First-principles data

Calculations on Pd6InGa (space group P4/mmm, no. 123) with r²SCAN yield a volume per atom of 15.3 Å³ per atom.
In experiments on ErBi2O4I (P4/mmm), the volume is 18.07 Å³/atom (diffraction). Calculations on ErBi2O4I (space group P4/mmm, no. 123) with r²SCAN yield a volume per atom of 18.3 Å³ per atom.